Computed values

With HSEsol, we obtain for ordered PbTe0.5S0.5 in R-3m a calculated smallest direct gap of 0.831 eV. With HSE06+D3(BJ), we obtain for a (100)-oriented ordered AlP0.6Sb0.4 surface in I-4m2 (8.1 Å thick layer) a calculated smallest direct gap of 1.620 eV. In experiments on bulk AgGaS2 (I-42d), the band gap is 2.7 eV (77 K, photoluminescence excitation). With PBE0@PBE, we obtain for a (110)-oriented tetragonal silver gallium sulfide surface (10.0 Å thick layer) a calculated smallest direct gap of 3.596 eV. Calculations on a (110)-oriented CuZnO2 surface in Pmma (7.9 Å thick layer) with DFT (PBEsol) (remark: doubtful: the gap is so narrow that the bands may be crossed or inverted) yield a calculated smallest direct gap of 0.167 eV. As measured, MoO3 (orthorhombic alpha-MoO3, Pnma) has a smallest direct gap of 3.2 eV (nanostructure, diffuse reflectance spectroscopy). With GLLB-SC, we obtain for a two-dimensional structure of alpha-molybdenum trioxide in Pnma (thickness 1 layer) a calculated smallest direct gap of 4.253 eV. Calculations on GeSi2N4 in P2_1/m with HSE06@PBE yield a calculated smallest direct gap of 5.238 eV. Calculations on a two-dimensional structure of CaCdBr4 in C2/m (layer count 2) with HSEsol yield a calculated smallest direct gap of 4.417 eV. Calculations on a (100)-oriented ordered Ga0.5Al0.5As surface in Pmn2_1 (6.0 Å thick layer) with DFT (PBEsol) yield a calculated smallest direct gap of 0.246 eV. With DFT (PBE), we obtain for a two-dimensional structure of SnGeSeTe in Pm (layer count 2) (remark: doubtful: the gap is so narrow that the bands may be crossed or inverted) a calculated smallest direct gap of 0.393 eV. Experimentally, bulk BeO (wurtzite, P63mc) has a band gap of 10.59 eV. Calculations on a (001)-oriented β-beryllium oxide surface (8.1 Å thick layer) with HSEsol yield a calculated smallest direct gap of 7.006 eV. Measurements on Zr0.5Ti0.5O2 (alloy, Pbcn) find a band gap of 3.65 eV (diffuse reflectance at room temperature). With hybrid DFT (HSE06), we obtain for ordered Zr0.5Ti0.5O2 in P2/c a calculated smallest direct gap of 4.460 eV. With HSE03, we obtain for a (010)-oriented ZnSnPAs surface in Cc (8.2 Å thick layer) a calculated smallest direct gap of 1.423 eV. Experimentally, bulk RbBr (rocksalt, Fm-3m) has a band gap of 7.4 eV. With PBE0@PBE, we obtain for a (110)-oriented NaCl-type rubidium bromide surface (19.4 Å thick layer) a calculated smallest direct gap of 5.711 eV. Calculations on the (010) surface of HfZrO4 in P21/m (7.2 Å film) with DFT (PBE) yield a calculated smallest direct gap of 3.650 eV. Calculations on a (11-20)-oriented YZnPO surface in R-3m (5.8 Å thick layer) with DFT (PBEsol) yield a calculated smallest direct gap of 1.238 eV. Calculations on a (11-20)-oriented InAlPAs surface in R3m (6.2 Å thick layer) with DFT (PBE) yield a calculated smallest direct gap of 0.540 eV. Calculations on a (11-20)-oriented PbSiGe2 surface in P3m1 (8.3 Å thick layer) with optB88-vdW yield a calculated smallest direct gap of 0.374 eV. Calculations on a sheet of BiSbSeTe2 in R3m (2 layers) with GLLB-SC yield a calculated smallest direct gap of 0.810 eV. Calculations on a sheet of 2H-WTe2 in P63/mmc (2 layers) with SCAN yield a calculated smallest direct gap of 1.133 eV. With revTPSS, we obtain for a (11-20)-oriented B3As2Sb surface in P3m1 (3.5 Å thick layer) a calculated smallest direct gap of 1.494 eV. Calculations on a (110)-oriented rubidium hexafluorosilicate surface in Fm-3m (6.1 Å thick layer) with HSE06@PBE yield a calculated smallest direct gap of 8.644 eV. With rSCAN, we obtain for a (100)-oriented GaB2N3 surface in Imm2 (4.1 Å thick layer) a calculated smallest direct gap of 1.497 eV. Measurements on bulk CuInSe2 (chalcopyrite, I-42d) find a band gap of 1.05 eV (direct). Calculations on a (110)-oriented alpha-copper indium diselenide surface (6.2 Å thick layer) with AM05 yield a calculated smallest direct gap of 1.103 eV. With DFT (PBE), we obtain for the (11-20) surface of Cd2AsBr in P3m1 (4.5 Å film) a calculated smallest direct gap of 2.113 eV.